DFT results

1. rubidium carbonate (P2₁/c, No. 14): PET-OMat (a learned potential that was trained on PBE), at its own relaxed structure and not DFT's enthalpy of formation -1.74 eV atom⁻¹; vs lab value: formation enthalpy -1134 kJ/mol (monoclinic, 298 K)
2. AlB2-type scandium diboride: r2SCAN+D4 bulk modulus B_0 201 GPa; vs lab value: bulk modulus 196 GPa (powder, high-pressure X-ray diffraction)
3. yellow-phase cesium tin triiodide (Pnma, No. 62): r2SCAN+D4 enthalpy of formation -1.06 eV atom⁻¹
4. gamma′-trinickel aluminide (Pm3̄m, No. 221): r2SCAN+D4 enthalpy of formation -0.43 eV atom⁻¹; vs lab value: formation enthalpy -153.1 kJ/mol (cubic, 298 K)